Simulation summary

Formula  Symmetry  Case  Method  Remark  Result  experiment
(110) TiAgCuAl surface  P4mm  slab thickness = 8.0 Å  EAM (force field)  -  specific surface energy 1.22 J m-2  -
(001) YbPdZn surface  Pnma  slab thickness = 3.9 Å  GGA-PBEsol  doubtful: the average over energy may be far from the value at the Fermi level itself, and can even change the other way  density of states within about 0.2 eV of the Fermi energy 7.897 states/eV per atom  -
NbRuNiAl  I4̄m2  iridium at the ruthenium position (Ir_Ru), 1 in every 8 substituted  GGA-PBEsol  -  lattice constant a 3.984 Å; cell length c 6.975 Å; average bond length at the dopant site (12 nearest neighbors) 2.709 Å; ΔV_atom/V_atom 0.193 %  -
(100) MnAl surface  Pmma  slab thickness = 8.5 Å  PBEsol+SOC  -  magnetization M 1.21 Bohr magnetons per atom  -
ReOCl₄  I4  neutral chlorine vacancy (V_Cl), 30-site supercell, all Δμ = 0 relative to the elemental phases  r²SCAN  doubtful: it includes the strain energy of another functional's geometry  defect formation enthalpy ΔHf 1.73 eV  -
CsAgO  I4/mmm  -  HSE  -  mean atomic volume 27.8 A^3/atom  volume 26.96 Å³/atom (diffraction)
Ba4SnPbBi5  Pm  -  PET-OMat-S (machine-learned potential)  -  formation enthalpy -0.64 eV/atom  -
(010) Hf₅Ga surface  Cmmm  slab thickness = 13.1 Å  HSE  -  density of states within about 0.2 eV of the Fermi energy 1.135 states/eV per atom  -